DFT results

Crystal & Space group & System & Method & Result & experiment \\
\hline
Hg$_{2}$Mg$_{2}$S$_{3}$Se & Pmm2 & - & AM05 & volume per atom 25.0 Å^3/atom & - \\
K4H3F & I4/mmm & at 1.5 GPa & r2SCAN & lowest zone-center optical phonon frequency (negative if imaginary) 85.02 cm^-1; ⟨ε$_{∞}$⟩ 2.448; n$_{avg}$ (long-wavelength limit, mean over directions) 1.565; birefringence Δn (n$_{e}$ − n$_{o}$) -0.002 & - \\
AgH$_{3}$NBr & P2$_{1}$/m & - & PBEsol & volume per atom 13.8 Å^3/atom & volume 13.75 Å³/atom (100 K, diffraction) \\
CaNiOS & Cmc2$_{1}$ & - & MACE-MPA-0 (machine-learned potential) & Debye temperature from elastic wave velocities 409.9 K & - \\